Within SCAN, Ta₂CN [P6̄m2, no. 187] (under uniaxial strain of +2.4% in the [0001] direction) is found to have an average volume per atom of 11.2 Å^3/atom.
Within r2SCAN0, In2GaAlSb4 [Pmm2] is found to have a calculated min. direct gap of 1.409 eV.
PtNiAl₂ [P2₁, no. 4] (+0.8% (010) biaxial strain) was studied in PBEsol, where its longest Pt bond length in the first coordination shell equals 2.964 angstrom and its (010) out-of-plane strain equals -0.638 %.
Within PBE, Pb₂SbTaO₆ [Amm2, no. 38] is found to have a calculated band-gap energy of 0.69 eV.
Within PBE, EuZn₂PAs [P3m1, no. 156] (strained +2.4% in shear between [112̄0] and [11̄00]) is found to have an average nearest-neighbor distance of 2.591 angstrom, a min. As–1NN distance of 2.516 angstrom and a longest As bond length in the first coordination shell of 2.631 angstrom.
LiAgB₂C₂ [P3̄m1, no. 164] was studied in optB88-vdW, where its average DOS within approximately ±0.2 eV of the Fermi level equals 0.090 states/eV per atom.
HfTa₃Cr₂C₆ [C2, no. 5] (ISPIN = 1) was studied in PBEsol, where its average DOS within approximately ±0.4 eV of the Fermi level equals 0.645 states/eV per atom and its ΔE vs. ferromagnetic start equals 170.5 meV per Cr atom.
Within LDA, ZnCl2 [P42/nmc] is found to have an average volume per atom of 21.7 Å^3/atom. Experimentally, ZnCl2 (P21/c) has a volume of 25.33 Å³/atom (diffraction).
Within MACE-MPA-0 (machine-learned potential), As2GaN3 [P3m1] is found to have an average volume per atom of 16.9 Å^3/atom.
Within PBEsol, In₃AlAs₄ [R3m, no. 160] is found to have a density of 5.190 g cm⁻³, an average nearest-neighbor distance of 2.565 angstrom, a unit cell dimension a of 4.234 angstrom, a unit cell dimension c of 41.50 angstrom and a mean As-site bond distance (CN = 4) of 2.594 angstrom.
Hg2Cd2SeTe3 [Pmmm] was studied in PBEsol (remark: doubtful), where its average DOS within approximately ±0.2 eV of the Fermi level equals 0.431 states/eV per atom.
Within PBE, CoRu₃Si₄ [Pm, no. 6] (using the CoNi₃Si₄ cell parameters) is found to have an average nearest-neighbor distance of 2.289 angstrom and a mean Ru-site bond distance (CN = 10) of 2.511 angstrom.